RuNiAl2 (space group No. 123), +1% biaxial strain in the (110) plane
functional: LDA (VWN)
density of states within about 0.2 eV of the Fermi level: 0.351 states/eV per atom
mean Fermi velocity: 5.331 10⁵ m/s

Ni3Ag3Sn2 (space group No. 99)
functional: DFT (r2SCAN)
density of states within about 0.2 eV of the Fermi level: 0.537 states/eV per atom

HfTa2CN2 (space group No. 156)
functional: r2SCAN+rVV10
density of states within about 0.2 eV of the Fermi level: 0.362 states/eV per atom

TaWS2Se2 (space group No. 156), -4.5% biaxial strain in the (0001) plane, other dimensions held
functional: PBE+D3(BJ)
density of states within about 0.2 eV of the Fermi level: 0.516 states/eV per atom
energy relative to the unstrained cell: 68.43 meV/atom
mean in-plane stress, positive in tension: -13.47 GPa

rhombohedral Sb (space group R-3m), -1.5% biaxial strain in the (0001) plane
functional: LDA+SOC
remark: doubtful
density of states within about 0.2 eV of the Fermi level: 0.106 states/eV per atom

Co2IrAg (space group No. 25)
functional: DFT (PBE)
density of states within about 0.2 eV of the Fermi level: 1.035 states/eV per atom
mean Fermi velocity: 2.575 10⁵ m/s
spin polarisation near the Fermi level: -38.15 %
largest spin moment on one atom: 1.850 μB

Pd3Hg (space group No. 221)
functional: revPBE
density of states within about 0.2 eV of the Fermi level: 1.032 states/eV per atom
mean Fermi velocity: 3.217 10⁵ m/s
shear modulus (Hill average): 34.53 GPa
Young's modulus (Hill average): 95.29 GPa
elastic constant C11: 152.1 GPa
elastic constant C12: 122.2 GPa

ordered Cu3Sn0.5Ge0.5 (space group No. 25), +2% uniaxial strain along [001]
functional: DFT-LDA
density of states within about 0.2 eV of the Fermi level: 0.284 states/eV per atom

NiSBr, sheet
functional: rev-vdW-DF2
density of states within about 0.2 eV of the Fermi level: 0.661 states/eV per atom

Pb2HgSn2Te5 (space group No. 99), +1% biaxial strain in the (001) plane
functional: DFT-LDA
remark: doubtful: the k-mesh, or the interpolation on it, may be too coarse
density of states within about 0.2 eV of the Fermi level: 0.343 states/eV per atom

rock-salt chromium(III) nitride
functional: DFT (PBEsol)
remark: not the ground state
density of states within about 0.2 eV of the Fermi level: 1.152 states/eV per atom
mean Fermi velocity: 2.517 10⁵ m/s
spin polarisation near the Fermi level: 55.10 %
shear modulus (Hill average): 98.62 GPa
Young's modulus (Hill average): 254.4 GPa
elastic constant C11: 433.2 GPa
experimental value: Young's modulus = 400 GPa (298 K); CrN (Fm-3m): C11 = 540 GPa (film, X-ray diffraction strain analysis of a polycrystalline coating)

RhCuAl2 (space group P2/m)
functional: DFT (PBEsol)
density of states within about 0.2 eV of the Fermi level: 0.337 states/eV per atom
mean Fermi velocity: 6.943 10⁵ m/s

PbBiInTe4 (space group No. 119)
functional: AM05
remark: doubtful
density of states within about 0.2 eV of the Fermi level: 0.300 states/eV per atom

HfMo2N3 (space group P-3m1), on the lattice of HfRu2N3
functional: DFT (PBEsol)
density of states within about 0.2 eV of the Fermi level: 0.343 states/eV per atom

ordered KTa0.5Nb0.5S3 (space group No. 123)
functional: revTPSS
density of states within about 0.2 eV of the Fermi level: 0.326 states/eV per atom

TaW5 (space group No. 10)
functional: DFT-LDA
density of states within about 0.2 eV of the Fermi level: 0.378 states/eV per atom

SrZrNi4P4 (space group C2/m), at 3 GPa
functional: revPBE
density of states within about 0.2 eV of the Fermi level: 0.323 states/eV per atom

AlSbP2Br2 (space group No. 10)
functional: DFT (PBEsol)
density of states within about 0.2 eV of the Fermi level: 0.235 states/eV per atom

TiWAl4 (space group Amm2)
functional: DFT-LDA
density of states within about 0.2 eV of the Fermi level: 0.460 states/eV per atom

MoVAl (space group No. 107)
functional: optB88-vdW
density of states within about 0.2 eV of the Fermi level: 0.624 states/eV per atom
mean Fermi velocity: 2.730 10⁵ m/s

AlSb, sheet, +0.75% uniaxial strain in its plane, at right angles to a shortest lattice vector
functional: LDA (VWN)
density of states within about 0.2 eV of the Fermi level: 0.478 states/eV per atom

carborundum (SiC) (space group No. 8)
functional: DFT (PBE)
density of states within about 0.2 eV of the Fermi level: 0.110 states/eV per atom

Zr4CN3 (space group No. 166), -0.75% biaxial strain in the (10-10) plane
functional: DFT (PBEsol)
density of states within about 0.2 eV of the Fermi level: 0.295 states/eV per atom
energy relative to the unstrained cell: 2.211 meV/atom
mean in-plane stress, positive in tension: -3.926 GPa

AuCuO4 (space group No. 38)
functional: DFT (PBE)
density of states within about 0.2 eV of the Fermi level: 0.666 states/eV per atom

Mg3CuO4 (space group No. 221)
functional: optB88-vdW
density of states within about 0.2 eV of the Fermi level: 0.169 states/eV per atom

fluorite-type PtGa2 (space group Fm-3m), on the lattice of PtAl2
functional: DFT (PBE)
density of states within about 0.2 eV of the Fermi level: 0.389 states/eV per atom
mean Fermi velocity: 10.46 10⁵ m/s
shear modulus (Hill average): 17.09 GPa
Young's modulus (Hill average): 49.21 GPa
elastic constant C11: 155.3 GPa
elastic constant C12: 126.6 GPa

CoCu (space group No. 187)
functional: DFT (r2SCAN)
density of states within about 0.2 eV of the Fermi level: 0.534 states/eV per atom
mean Fermi velocity: 5.256 10⁵ m/s
spin polarisation near the Fermi level: -46.50 %
largest spin moment on one atom: 1.867 μB

RbNb2O5 (space group No. 65), -1.5% biaxial strain in the (001) plane
functional: DFT (r2SCAN)
density of states within about 0.2 eV of the Fermi level: 0.196 states/eV per atom
energy relative to the unstrained cell: 8.742 meV/atom
mean in-plane stress, positive in tension: -7.297 GPa

EuAg5 (space group No. 191), -1% biaxial strain in the (0001) plane
functional: DFT (PBE)
remark: doubtful
density of states within about 0.2 eV of the Fermi level: 0.872 states/eV per atom
spin polarisation near the Fermi level: 56.55 %

Ni4MgGe (space group No. 187)
functional: DFT (PBEsol)
density of states within about 0.2 eV of the Fermi level: 0.627 states/eV per atom

Li2BaGa2 (space group No. 139)
functional: SCAN
density of states within about 0.2 eV of the Fermi level: 0.354 states/eV per atom

TiWAlC (space group No. 187), at 8 GPa
functional: PBEsol+SOC
density of states within about 0.2 eV of the Fermi level: 0.536 states/eV per atom